DFT results

1. rhombohedral RbSmO2 (R-3m, #166): GGA-PBEsol cell volume per atom 17.6 A^3/atom; vs measured: volume 18.23 Å³/atom (diffraction)
2. Ca3ZnO (Pm-3m), +2% biaxial strain in the (110) plane: MACE-MPA-0 (machine-learned potential) cell volume per atom 23.5 A^3/atom
3. monoclinic K2PbCl4 (C2/m, #12): GGA-PBEsol cell volume per atom 30.7 A^3/atom
4. rhombohedral Zn3N2 (R-3c, #167): TM cell volume per atom 11.2 A^3/atom
5. cubic CrIr7 (Fm-3m, #225), +3% biaxial strain in the (111) plane: HSE cell volume per atom 14.5 A^3/atom
6. orthorhombic CaLi4P2 (Cmmm, #65): r²SCAN (remark: doubtful: two programs disagree under PBEsol) cell volume per atom 18.0 A^3/atom
7. tetragonal Sn3Ge3Se5Te (P4mm, #99), -0.8% biaxial strain in the (001) plane: SOGGA11 cell volume per atom 23.6 A^3/atom
8. La2NiO4 (I4/mmm): BEEF-vdW (remark: not the ground state; doubtful) cell volume per atom 13.8 A^3/atom; vs measured: volume 13.61 Å³/atom (diffraction)